crystal	space group	case	measured	theory	remark	result
ordered HfTaTe0.25Se0.75	#107	-	-	r²SCAN+D3(BJ)	-	E_form -0.8 eV/atom
Li2HPS4	P1	-2% uniaxial strain along [100]	-	DFT-HSE06	-	unit-cell edge length c 6.408 Å; volumetric mass density 1.897 g/cm³; mean NN distance 1.945 Å; mean transverse normal strain 0.826 %
TiIrCuIn	#216	-	-	optPBE-vdW	-	electronic density of states near the Fermi level (within about 0.2 eV) 0.889 states/eV per atom; average electron speed at the Fermi level 2.756 10⁵ m/s; arithmetic mean of the Voigt and Reuss shear moduli 27.74 GPa; Hill-averaged Young's modulus 78.55 GPa; elastic stiffness coefficient c11 167.0 GPa; elastic stiffness coefficient c12 149.6 GPa
TiO2 (titanium dioxide)	#194	-	TiO2 (phase not stated): band gap = 3.2 eV (pure)	PBE0	-	calculated band-gap energy 5.7 eV
Fe4Co4PtNi	#38	-	-	SevenNet-l3i5 (machine-learned potential)	-	V/N 11 Å³/atom
PbMgF4	Cmcm	-	-	DFT-PBEsol	-	V/N 14 Å³/atom
NaHTe	#11	-	-	BEEF-vdW	doubtful	electron effective mass m* 0.54 mₑ
PdAuIn	#107	-0.75% uniaxial strain along [001]	-	DFT-r2SCAN	-	mean transverse normal strain 0.355 %
CuMn2Al3	#123	-	-	DFT-PBEsol	-	electronic density of states near the Fermi level (within about 0.2 eV) 0.506 states/eV per atom; degree of spin polarisation around E_F -24.32 %; maximum spin magnetic moment on a single atom 2.128 μB; E_MCA (positive: easy axis, negative: easy plane) 0.108 meV per atom; uniaxial magnetocrystalline anisotropy constant K_u (positive for easy axis) 1.355 MJ/m³; orbital magnetic moment of the most magnetic element 0.029 μB
delta-TiH2	Fm-3m	-	volume = 7.42 Å³/atom (diffraction)	DFT-r2SCAN	-	V/N 7 Å³/atom
famatinite-type In0.75Ga0.25As	#121	-	-	DFT-r2SCAN	-	K_0 61 GPa
LaIrGaSi	#63	-	-	mBEEF	-	V/N 20 Å³/atom
MgZn6Se5Te2	#160	+1.6% biaxial strain in the (0001) plane, other dimensions held	-	DFT-r2SCAN	-	electron effective mass m* 0.12 mₑ
CrNi6Bi	#123	-	-	MACE-MPA-0 (machine-learned potential)	-	K_0 166 GPa
Gadox (gadolinium oxysulfide)	-	+1.5% biaxial strain in the (11-20) plane	unstrained Gd2O2S (P-3m1): volume = 17.15 Å³/atom (293 K, diffraction)	CHGNet 0.3.0 (machine-learned potential)	-	V/N 18 Å³/atom
C3I3As3	#167	at 3 GPa	-	rVV10	-	reciprocal of the direction-averaged inverse hole effective mass 0.827 mₑ